DFT (r2SCAN) predicts that ReOs7 (P-6m2) has a bulk modulus of 433 GPa. PET-MAD-S 1.6 (machine-learned potential) gives NbNS (Immm, No. 71) a bulk modulus of 137 GPa. hybrid DFT (HSE06) predicts that Nb6C2N (P312, No. 149) has a bulk modulus of 273 GPa. DFT-PBEsol predicts that IrAgCu2Al4 (P3m1) has a bulk modulus of 137 GPa. SevenNet-l3i5 (machine-learned potential) predicts that Mg3GaO (Pm-3m, No. 221) has a bulk modulus of 83 GPa. PET-OMat-S (machine-learned potential) gives Ta2NbWC3 (R3m) a bulk modulus of 275 GPa. DFT (r2SCAN) predicts that BaO (P63/mmc, No. 194) has a bulk modulus of 61 GPa. In experiments on BaO (Fm-3m), the bulk modulus is 72 GPa (powder). DFT (r2SCAN) gives FeCd2Ag (P4/mmm, No. 123) a bulk modulus of 92 GPa. B3LYP predicts that Al3NbO7 (Cmcm, No. 63) has a bulk modulus of 112 GPa. DFT-PBEsol predicts that Rb4SeSO6 (P3m1, No. 156) has a bulk modulus of 26 GPa. MACE-MPA-0 (machine-learned potential) gives ZnIn2S2Te2 (P1, No. 1) a bulk modulus of 30 GPa. DFT-PBEsol gives AgCaYF6 (P3, No. 143) a bulk modulus of 93 GPa. DFT-PBEsol predicts that Ag2PS4 (I-42m, No. 121) has a bulk modulus of 39 GPa. DFT-PBEsol predicts that TaW (P4/nmm) has a bulk modulus of 262 GPa. DFT-PBEsol predicts that FeRu3Pt4 (I4/mmm, No. 139) (remark: not the ground state) has a bulk modulus of 292 GPa. PET-OMAD-S (machine-learned potential) gives antiperovskite Y3SnC a bulk modulus of 85 GPa. PET-OMAD-S+D3(BJ) (machine-learned potential) predicts that ordered Sn0.5Ge0.5Se2 (C2/m, No. 12) (remark: doubtful: it relaxed to a cell whose proportions differ from the given one's by over 8%) has a bulk modulus of 49 GPa. hybrid DFT (HSE06) predicts that PbVO2H (P4/mmm, No. 123) (remark: not the ground state) has a bulk modulus of 144 GPa. DFT-PBEsol predicts that ZnInAlSe3S (P1, No. 1) has a bulk modulus of 38 GPa. PET-OMAD-S (machine-learned potential) predicts that Mg4GeSe4S (Cm, No. 8) has a bulk modulus of 65 GPa. HISS predicts that In3AlN3Sb (P3m1) has a bulk modulus of 112 GPa. PET-OMat-S (machine-learned potential) predicts that Zr2AuAl2 (P4/mbm) has a bulk modulus of 110 GPa. PET-OMAD-S (machine-learned potential) gives BeCd3S2Te2 (Fmm2, No. 42) a bulk modulus of 53 GPa. LDA+U gives Pb3InO (Pm-3m, No. 221) a bulk modulus of 68 GPa.